formula  space group  system  method  remark  result  experiment
monoclinic TiPdSi2  No. 11  -  DFT (PBEsol)  doubtful: the average over energy may be far from the value at the Fermi level itself, and can even change the other way  electronic density of states near the Fermi level (within about 0.4 eV) 0.415 states/eV per atom  -
InAl5N6  Cm  neutral Al vacancy (site 4 of 5), 36-atom cell  DFT-LDA  -  total magnetic moment per cell 2.993 μ_B; largest on-site spin moment 0.691 μ_B  -
hexagonal BaPtSb  No. 187  (11-20)-oriented surface, d_slab = 9.2 Å  DFT (PBE)  -  average nearest-neighbor distance 2.869 Å; slab thickness between the outermost nuclei 7.403 Å; shortest interatomic distance 2.598 Å  -
monoclinic HfZrTiN3  No. 5  O_N (site 2 of 3), sublattice concentration 1/15  MACE-MPA-0 (machine-learned potential)  -  substitution energy -1.60 eV  -
rhombohedral Mg2Zn3S3Se2  No. 160  (11-20)-oriented surface, d_slab = 7.9 Å  SevenNet-0 (machine-learned potential)  -  specific surface energy 0.42 J/m²  -
alpha-quartz silicon(IV) oxide  No. 154  N_O, 5.56% N doping  DFT (PBEsol)  doubtful  largest on-site spin moment 0.506 μ_B  -
rhombohedral La2WO6  No. 148  (11-20)-oriented surface, d_slab = 12.8 Å  DFT (r2SCAN)  -  CBM depth below vacuum 2.74 eV  -
monoclinic hafnium(IV) selenide  No. 14  (001)-oriented surface, d_slab = 6.6 Å  RPBE  -  calculated minimum direct band gap 1.488 eV  bulk HfSe2 (1T, P-3m1): smallest direct gap = 2.02 eV (reflectivity)
zinc-blende AlAs  F-43m  (110) surface, 22.3 Å film  PBEsol+D3  -  VBM depth below vacuum 5.26 eV  AlAs (F-43m): ionisation energy = 6 eV
rhombohedral ordered Mg0.75Zn0.25O  No. 166  -  HSEsol  -  calculated minimum direct band gap 5.097 eV  -
titanium  -  slab model of the (10-10) surface, about 13 Å thick, with aluminum in place of the outermost titanium  DFT (PBE)  -  electronic density of states near the Fermi level (within about 0.2 eV) 0.973 states/eV per atom  -
hexagonal TaMoTe4  No. 187  neutral Ta_Mo, 24-atom supercell, referenced to the pure elements  DFT-LDA  doubtful: it includes the strain energy of another functional's geometry  formation energy -0.29 eV  -
rhombohedral Ga3AlP3As  No. 160  -  DFT (PBEsol)  -  calculated band gap 1.21 eV  -
PtPdSi  I-4m2  (100) surface, 8.1 Å film  vdW-DF-cx  -  E_vac − EF 5.03 eV  -
AuCd-type MoIr  -  (001)-oriented surface, d_slab = 14.4 Å  DFT (r2SCAN)  -  specific surface energy 2.58 J/m²  -
B1 baria  -  (001)-oriented surface, d_slab = 8.2 Å  WC  -  VBM depth below vacuum 2.44 eV  BaO (Fm-3m): ionisation energy = 5 eV (photoemission threshold)